DFT results

r2SCAN+D3(BJ) gives lithium fluorosulfonate [C2/m] (+0.75% biaxial strain in the (001) plane) an a-axis length of 8.505 Å, a cell parameter along the b axis of 7.531 Å, a c-axis lattice parameter of 4.666 Å, a mass density of 2.358 g cm⁻³, a ⟨d_NN⟩ of 1.539 Å and a min. F–1NN distance of 1.572 Å. Measurements on LiSO3F (C2/m) find a = 8.54, b = 7.62, c = 4.98 Å (crystal structure determination, on the paper's own axes). HISS predicts that YGe3 [Cmcm] has a lowest Γ-point phonon frequency excluding acoustic modes (imaginary reported as negative) of 45.78 cm⁻¹. SevenNet-0 (machine-learned potential) predicts that SrLu2S2H4 [I4/mmm] has a c44 of 41.71 GPa, a Poisson's ratio (Hill) of 0.293, a v_L (polycrystal) of 4.663 km/s, a v_t (polycrystal) of 2.521 km/s and an elastic Debye temperature θ_D of 343.5 K. HSE06 hybrid DFT predicts that HgCdMgSe3 [Imm2] has a calculated minimum vertical band gap of 1.461 eV. OFR2 predicts that ZrTeS4 [C2/m] has a directionally averaged hole effective mass (harmonic mean) of 0.303 m₀. r2SCAN meta-GGA gives Zn2Cd3S3Se2 [R3m] an ε_s of 9.4. r2SCAN+D3(BJ)-ATM gives SnZnPAs [R3m] (remark: doubtful: the gap is so narrow that the bands may be inverted) a conduction-band effective mass of 0.06 m₀. PBEsol+DMFT gives AgZnPd6Fe4 [I4/mmm] a largest long-lived d-shell local moment in the paramagnetic state of 2.841 μ_B and an instantaneous d-shell moment (maximum over sites) of 2.968 μ_B. r2SCAN meta-GGA predicts that Y2Se2Te [P-3m1] (on the lattice of Y2S2Te) has a ⟨d_NN⟩ of 2.832 Å and a Se-site bond length averaged over the 4 nearest neighbours of 2.785 Å. HSE06 hybrid DFT gives PtNb [P2/m] a calculated electronic band gap of 0.00 eV. In the lab, PtNb (phase not stated) shows a band gap of 0 eV (a metal, no gap). PBEsol+DMFT predicts that Y3IrNi2Al3 [P-62m] has a calculated electronic band gap of 0.00 eV. v2-sregTM predicts that Ca5SrS6 [C2/m] (remark: doubtful) has a conduction-band effective mass of 0.42 m₀. SCAN+rVV10 gives zinc oxide [R3m] a calculated electronic band gap of 1.10 eV. Experimentally, ZnO (hexagonal) has a band gap of 3.3 eV (4 K, direct). r2SCAN meta-GGA gives PdCaGe [P6_3/mmc] an out-of-plane (c-axis) ρλ product of 12.28 10⁻¹⁶ Ω m². r2SCAN meta-GGA gives ZrNbAl4 [F-43m] (+1% biaxial strain in the (001) plane) an average DOS within approximately ±0.2 eV of the Fermi level of 0.369 states/eV per atom, an E_strained − E_unstrained of 3.192 meV/atom and a direction-averaged in-plane stress σ_ip (positive for tension) of 3.003 GPa. MACE-MPA-0 (machine-learned potential) gives AuCuCs2I6 [I4/mmm] a formation enthalpy of -0.86 eV per atom. MACE-MPA-0 (machine-learned potential) predicts that WZ indium phosphide (+1.5% uniaxial strain along [1-100], other dimensions held) has an E_strained − E_unstrained of 1.938 meV/atom and a tension-positive uniaxial stress of 1.536 GPa. HISS predicts that MgTe [R3m] has a calculated minimum vertical band gap of 3.680 eV. Experiment gives MgTe (zincblende, F-43m) a band gap of 3.4 eV (direct, low temperature). PET-OMAD-S (machine-learned potential) predicts that Sr2PtZn [Amm2] has a lowest Γ-point phonon frequency excluding acoustic modes (imaginary reported as negative) of 78.93 cm⁻¹. HSE06 hybrid DFT predicts that Au3PS4 [Pmn2_1] has a lowest Γ-point phonon frequency excluding acoustic modes (imaginary reported as negative) of -52.34 cm⁻¹. HSE06 hybrid DFT gives WMnO4 [Cmmm] an atomic volume of 11.7 Å3/atom. Measurements on WMnO4 (P2/c) find a volume of 11.58 Å³/atom (diffraction). HSE06 hybrid DFT gives Al2S2Se [I41md] a calculated minimum vertical band gap of 3.993 eV. HISS gives RhSn2 [I4/mcm] (+2% biaxial strain in the (001) plane) a calculated electronic band gap of 0.00 eV. In experiments on unstrained RhSn2 (C16, I4/mcm), the band gap is 0 eV (a metal, no gap). rMS-RPBEl predicts that Ti2Mo2Ru [I4/mmm] has a calculated electronic band gap of 0.00 eV. DFT (PBEsol) predicts that Fe2Pt5Ni [I4/mmm] (-1.2% biaxial strain in the (001) plane) has a lowest Γ-point phonon frequency excluding acoustic modes (imaginary reported as negative) of 64.81 cm⁻¹. r2SCAN meta-GGA predicts that Ga5P2As2Sb [R3m] (at 6 GPa) has a volume strain ε_V of -6.860 %. r2SCAN meta-GGA gives CuNb2 [P4/nmm] an atomic volume of 16.1 Å3/atom. DFT (PBEsol) predicts that WCrSi4 [F222] (remark: doubtful: the cell and its end members may not have kept one structure) has a mixing energy relative to CrSi2 and WSi2 in the Fddd structure of 28.70 meV/atom. DFT (PBEsol) gives Zn2Ag2ZrSr [P-3m1] a lowest Γ-point phonon frequency excluding acoustic modes (imaginary reported as negative) of 74.82 cm⁻¹, a phonon contribution to the basal-plane electrical resistivity at 300 K of 23.19 μΩ-cm, a ρ_ph(300 K) along c of 122.6 μΩ-cm, an electron-phonon coupling constant λ of 0.429 and an electron mean free path (EMFP) at 300 K of 5.203 nm. SCAN0 gives ordered In0.25Ga0.75N [P-4m2] (+2.25% uniaxial strain along [100], other dimensions held) a calculated electronic band gap of 2.73 eV. Measurements on In0.25Ga0.75N (alloy, P63mc) find a band gap of 2.55 eV (film, 105 nm, 295 K, optical transmission). DFT-LDA gives CaScZn4 [Pmmm] (+2% biaxial strain in the (001) plane) an atomic volume of 18.0 Å3/atom. DFT (PBEsol) predicts that AlBiPAs [R3m] has a lowest Γ-point phonon frequency excluding acoustic modes (imaginary reported as negative) of -29.13 cm⁻¹.